Computed values

GGA-PBE gives rutile-type ruthenium dioxide a density of electronic states g(E) within roughly 0.2 eV on either side of the Fermi level of 0.577 states/eV per atom and a ΔE (vs. Pa-3 phase) of -60.43 meV per atom.
r²SCAN predicts that β′-AgZn (ε_biax = -1.5% in the (001) plane) has a density of electronic states g(E) within roughly 0.2 eV on either side of the Fermi level of 0.236 states/eV per atom, an average Fermi velocity of 15.29 10⁵ m/s and an average in-plane stress (tensile positive) of -0.223 GPa.
GGA-PBEsol gives Pd1 Pt1 Si1 Sn1 [Pmc21, orthorhombic] (ε_biax = -0.5% in the (010) plane) a density of electronic states g(E) within roughly 0.2 eV on either side of the Fermi level of 0.252 states/eV per atom, a ΔE vs. the undeformed cell of 0.484 meV per atom and an average in-plane stress (tensile positive) of -0.926 GPa.
DFT-LDA predicts that Al1 Cu1 [R-3m, rhombohedral] (ε_biax = -0.5% in the (10-10) plane) has a density of electronic states g(E) within roughly 0.2 eV on either side of the Fermi level of 0.315 states/eV per atom.
DFT-LDA predicts that Ag1 Na1 O1 [P4/mmm, tetragonal] (remark: doubtful) has a density of electronic states g(E) within roughly 0.2 eV on either side of the Fermi level of 0.098 states/eV per atom.
GGA-PBE gives Al2 Rh1 Ru1 [Fm-3m, cubic] a density of electronic states g(E) within roughly 0.2 eV on either side of the Fermi level of 0.292 states/eV per atom, an average Fermi velocity of 7.854 10⁵ m/s, an isotropic shear modulus μ (Hill approximation) of 117.8 GPa, a Young's modulus (Voigt–Reuss–Hill average) of 296.0 GPa, a C11 of 363.1 GPa and a C12 of 121.8 GPa.
r2SCAN+D4 gives In4GaN3As2 [R3m] (at 20 GPa) a density of electronic states g(E) within roughly 0.2 eV on either side of the Fermi level of 0.291 states/eV per atom.
DFT-LDA gives Nb1 O4 W1 [P-6m2, hexagonal] a density of electronic states g(E) within roughly 0.2 eV on either side of the Fermi level of 0.425 states/eV per atom.
GGA-PBE gives Eu1 Mn1 O2 [R-3m, rhombohedral] (remark: not the ground state; doubtful) a density of electronic states g(E) within roughly 0.2 eV on either side of the Fermi level of 0.903 states/eV per atom and a spin polarization near the Fermi level of 63.89 %.
rev-vdW-DF2 gives Mo1 Re1 Se4 [P-6m2, hexagonal] a density of electronic states g(E) within roughly 0.2 eV on either side of the Fermi level of 0.595 states/eV per atom and a spin polarization near the Fermi level of 9.29 %.
r²SCAN gives silver antimony selenide (AgSbSe2) [P4/mmm, tetragonal] (+1.5% uniaxial strain parallel to [110]) a density of electronic states g(E) within roughly 0.2 eV on either side of the Fermi level of 0.273 states/eV per atom, an average Fermi velocity of 4.034 10⁵ m/s, a ΔE vs. the undeformed cell of 1.611 meV per atom and a uniaxial stress (+ tensile, − compressive) of 1.402 GPa.
r²SCAN predicts that Sr2BiNbO6 [P4/mmm] has a density of electronic states g(E) within roughly 0.2 eV on either side of the Fermi level of 0.124 states/eV per atom.
GGA-PBEsol gives Al6 Cu2 Rh1 [C2/m, monoclinic] (external pressure of 10 GPa) (remark: doubtful) a density of electronic states g(E) within roughly 0.2 eV on either side of the Fermi level of 0.277 states/eV per atom.
GGA-PBEsol gives Cl1 Fe2 P1 [P-4m2, tetragonal] a density of electronic states g(E) within roughly 0.2 eV on either side of the Fermi level of 0.811 states/eV per atom, an average Fermi velocity of 1.881 10⁵ m/s, a spin polarization near the Fermi level of -72.06 % and a largest local spin magnetic moment μ_spin of 2.181 μB.
GGA-PBE gives AuAgHg2 [Fm-3m] a density of electronic states g(E) within roughly 0.2 eV on either side of the Fermi level of 0.322 states/eV per atom, a C11 of 69.33 GPa, a C12 of 73.53 GPa and a C44 of 17.76 GPa.
r²SCAN predicts that P1 Te3 Ti1 [R-3, rhombohedral] has a density of electronic states g(E) within roughly 0.2 eV on either side of the Fermi level of 0.350 states/eV per atom, a spin polarization near the Fermi level of 23.29 % and a largest local spin magnetic moment μ_spin of 0.965 μB.
GGA-PBE predicts that Au1 Ir1 Ni2 [Pmmm, orthorhombic] (external pressure of 3 GPa) has a density of electronic states g(E) within roughly 0.2 eV on either side of the Fermi level of 1.474 states/eV per atom, an average Fermi velocity of 2.057 10⁵ m/s, a spin polarization near the Fermi level of 0.29 % and a largest local spin magnetic moment μ_spin of 0.286 μB.
DFT-LDA gives rock-salt tin antimonide (ε_biax = +1% in the (001) plane) a density of electronic states g(E) within roughly 0.2 eV on either side of the Fermi level of 0.453 states/eV per atom, an average Fermi velocity of 13.37 10⁵ m/s, a ΔE vs. the undeformed cell of 2.775 meV per atom and an average in-plane stress (tensile positive) of 1.544 GPa.
GGA-PBE predicts that C2 Hf2 N3 Ti3 [Cm, monoclinic] (ε_biax = -3% in the (010) plane) has a density of electronic states g(E) within roughly 0.2 eV on either side of the Fermi level of 0.302 states/eV per atom.
DFT-LDA gives WNb [Cmmm] a density of electronic states g(E) within roughly 0.2 eV on either side of the Fermi level of 0.566 states/eV per atom and an average Fermi velocity of 8.214 10⁵ m/s.
GGA-PBE gives silver fluoride (AgF) [Pm-3m, cubic] (ε_biax = +1% in the (001) plane) (remark: doubtful) a density of electronic states g(E) within roughly 0.2 eV on either side of the Fermi level of 0.113 states/eV per atom.
SCAN predicts that tetragonal molybdenum disilicide has a density of electronic states g(E) within roughly 0.2 eV on either side of the Fermi level of 0.067 states/eV per atom.
LAK predicts that Fe1 Ni1 Pt1 [Imm2, orthorhombic] has a density of electronic states g(E) within roughly 0.2 eV on either side of the Fermi level of 0.572 states/eV per atom, an average Fermi velocity of 4.446 10⁵ m/s, a spin polarization near the Fermi level of -53.57 % and a largest local spin magnetic moment μ_spin of 3.294 μB.
TPSS gives C2 Sn2 Sr3 Zr3 [P-4m2, tetragonal] a density of electronic states g(E) within roughly 0.2 eV on either side of the Fermi level of 0.554 states/eV per atom.
In experiments on Mn2As (P4/nmm), the ordered moment is 3.5 μB (for Mn, neutron powder diffraction). GGA-PBEsol gives dimanganese arsenide (Mn2As) [P4/nmm, tetragonal] a density of electronic states g(E) within roughly 0.2 eV on either side of the Fermi level of 0.607 states/eV per atom, a spin polarization near the Fermi level of -30.42 % and a largest local spin magnetic moment μ_spin of 2.894 μB.
GGA-PBEsol gives As1 Bi1 Mn2 Na2 [P4mm, tetragonal] a density of electronic states g(E) within roughly 0.2 eV on either side of the Fermi level of 0.650 states/eV per atom, a spin polarization near the Fermi level of -21.17 % and a largest local spin magnetic moment μ_spin of 3.461 μB.
revPBE predicts that ScVAs2 [R-3m] (+1.6% biaxial strain in the (0001) plane) has a density of electronic states g(E) within roughly 0.2 eV on either side of the Fermi level of 0.909 states/eV per atom, an average Fermi velocity of 2.134 10⁵ m/s, a spin polarization near the Fermi level of 78.11 % and a largest local spin magnetic moment μ_spin of 1.646 μB.
GGA-PBEsol gives Se4 Sn1 Ti1 [Cmmm, orthorhombic] a density of electronic states g(E) within roughly 0.2 eV on either side of the Fermi level of 0.314 states/eV per atom.
Measurements on NiAl (Pm-3m) find a shear modulus of 76 GPa, a Young's modulus of 184 GPa (293 K) and a Poisson's ratio of 0.307. GGA-PBE predicts that β-nickel monoaluminide has a density of electronic states g(E) within roughly 0.2 eV on either side of the Fermi level of 0.421 states/eV per atom, an average Fermi velocity of 6.904 10⁵ m/s, an isotropic shear modulus μ (Hill approximation) of 72.10 GPa, a Young's modulus (Voigt–Reuss–Hill average) of 187.9 GPa, a ν_VRH of 0.303 and a vL (polycrystal) of 6.595 km s⁻¹.
GGA-PBEsol predicts that Pd1 Sn4 [Ccce, orthorhombic] (-1.5% uniaxial strain parallel to [001]) has a density of electronic states g(E) within roughly 0.2 eV on either side of the Fermi level of 0.354 states/eV per atom, a ΔE vs. the undeformed cell of 1.496 meV per atom and a uniaxial stress (+ tensile, − compressive) of -1.184 GPa.
GGA-PBEsol predicts that D022 niobium trialuminide [I4/mmm, tetragonal] ((001)-plane biaxial strain: +2.25%, cell clamped out of plane) has a density of electronic states g(E) within roughly 0.2 eV on either side of the Fermi level of 0.141 states/eV per atom, a ΔE vs. the undeformed cell of 16.44 meV per atom and an average in-plane stress (tensile positive) of 7.198 GPa.
GGA-PBEsol predicts that TaNbN2 [P-6m2] has a density of electronic states g(E) within roughly 0.2 eV on either side of the Fermi level of 0.069 states/eV per atom.